Calculated properties

Compound  Symmetry  System  Method  Remark  Result  experiment
Cr6Al2GaB6  No. 12  -  GGA-PBEsol  -  avg. NN distance at the Cr site (6 neighbors) 2.155 Å  -
Ba2HfNbSe6  No. 123  -  MACE-MPA-0 (machine-learned potential)  -  elastic modulus C44 16.10 GPa; ν (Hill average) 0.333; longitudinal acoustic velocity (polycrystalline average) 3.828 km s⁻¹; transverse sound velocity v_t of the polycrystalline aggregate 1.914 km s⁻¹; Debye temperature Θ_D from the average sound velocity 211.1 K  -
C22H17N  No. 5  -  PET-OMAD-S+D3(BJ) (machine-learned potential)  -  average volume per atom 9.0 Å3/atom  volume 9.67 Å³/atom (133 K, diffraction)
S  No. 14  -  B1WC  -  calculated band gap 3.31 eV  S (native sulfur, Fddd): band gap 2.6 eV (approximate)
Sr2MnReO6  No. 225  -  BEEF-vdW  doubtful  DOS within ~0.2 eV of E_F 0.477 states/eV per atom; spin polarisation near the Fermi level -24.97 %; maximum local spin moment 3.807 Bohr magnetons  -
Sc3Ni2Ag  No. 123  under biaxial strain of +2.4% in the (100) plane  GGA-PBEsol  -  average volume per atom 16.9 Å3/atom  -
Nb2PtPd3  No. 25  under biaxial strain of -0.75% in the (100) plane  r2SCAN-L  -  DOS within ~0.2 eV of E_F 0.625 states/eV per atom  -
Cu3Au-type PtNi3  -  ↑↓↑↓ spin stacking of (111) planes  vdW-DF-cx  -  DOS within ~0.4 eV of E_F 2.045 states/eV per atom; maximum local spin moment 0.000 Bohr magnetons  -
CsSrBiBr6  No. 163  -  HSE06 hybrid DFT  -  calculated minimum vertical band gap 4.682 eV; directionally averaged hole effective mass (harmonic mean) 6.543 m_e  -
Cr2Fe3Sn3  No. 47  -  r2SCAN meta-GGA  doubtful: it includes the strain energy of another functional's geometry  formation energy from the elements 0.32 eV atom⁻¹  -
CoSn  No. 14  cell parameters taken from IrSn  HSE06 hybrid DFT  -  calculated band gap 0.00 eV  unstrained CoSn (P6/mmm): band gap 0 eV (metallic, no gap)
InAl3N2Sb2  No. 35  -  DFT-LDA  -  calculated band gap 0.00 eV  -
pyrochlore Lu2Pt2O7  -  under biaxial strain of -1.2% in the (111) plane  HSE06 hybrid DFT  -  E_onset (α = 10 μm⁻¹) 4.545 eV; R(589 nm) 17.67 %; optical constant n at 589 nm 2.451; 589 nm extinction coefficient 0.000; optical constant n at 193 nm 1.946; 193 nm extinction coefficient 1.538  -
W5Ni  No. 65  -  EAM (force field)  -  bulk modulus 257 GPa  -
RhTeCl  No. 12  +3.6% shear, axes [001] and [010]  r2SCAN+D3(BJ)  -  effective mass of electrons 0.46 m_e  -
CS2  No. 60  -  rVV10  doubtful  effective mass of electrons 1.24 m_e  -
CaAl2  R-3m  -  GGA-PBEsol  doubtful: the k-mesh, or the interpolation on it, may be too coarse  bulk modulus 40 GPa  CaAl2 (Fd-3m): bulk modulus 47 GPa
CoAg3Au2Sn8  No. 6  -  DFT-LDA  doubtful: it includes the strain energy of another functional's geometry  formation energy from the elements -0.08 eV atom⁻¹  -
CrBiTe2  No. 166  -  HSE06 hybrid DFT  -  DOS within ~0.4 eV of E_F 0.229 states/eV per atom; maximum local spin moment 3.210 Bohr magnetons  -
ZnSnSSe  No. 186  (0001) in-plane biaxial strain of +1%, no out-of-plane cell relaxation  GLLB-SC  -  directionally averaged hole effective mass (harmonic mean) 0.685 m_e  -
GaAl3BP5  No. 160  (10-10) in-plane biaxial strain of +1%, no out-of-plane cell relaxation  GGA-PBEsol  -  directionally averaged hole effective mass (harmonic mean) 0.299 m_e; strain energy E_s 2.602 meV per atom; ⟨σ_∥⟩ (tension positive) 2.232 GPa  -
AlBNSb  No. 156  at 2 gigapascals  r2SCAN meta-GGA  -  calculated band gap 0.00 eV  -
Rb2MgCl2Br2  I4/mmm  -  DFT-LDA  -  effective mass of electrons 0.35 m_e  -
Zr2NbReS8  No. 44  -  HSE06+D3(BJ)  -  average volume per atom 19.0 Å3/atom  -
vacancy-ordered double perovskite Cs2PtBr6  -  -  M06-HF  -  calculated minimum vertical band gap 7.249 eV  optical gap 1.88 eV (powder)
K2Ga2As3  No. 14  +2.25% [100] uniaxial strain  r2SCAN meta-GGA  -  average volume per atom 26.5 Å3/atom  unstrained K2Ga2As3 (P21/c): volume 25.95 Å³/atom (diffraction)
CaLi4P2  No. 166  -  r2SCAN meta-GGA  -  average volume per atom 16.5 Å3/atom  -
Pt2NiAl3  P-4m2  -  r2SCAN meta-GGA  -  DOS within ~0.2 eV of E_F 0.474 states/eV per atom  -
SrN6  No. 11  +0.5% [100] uniaxial strain  GGA-PBEsol  -  E_onset (α = 10 μm⁻¹) 4.286 eV; R(589 nm) 13.58 %; optical constant n at 589 nm 2.167; 589 nm extinction coefficient 0.000; optical constant n at 193 nm 0.554; 193 nm extinction coefficient 1.747  -
Cd6SnSSe6  R3m  -  r2SCAN meta-GGA  -  lowest zone-center optical phonon frequency (negative if imaginary) 30.05 1/cm  -
FrAg3S2  No. 164  -  HSE06 hybrid DFT  -  effective mass of electrons 0.57 m_e  -
Ag2CdCl4  No. 12  -  MACE-MPA-0 (machine-learned potential)  without LO-TO splitting  maximum zone-center phonon frequency (no LO-TO splitting) 241 1/cm  -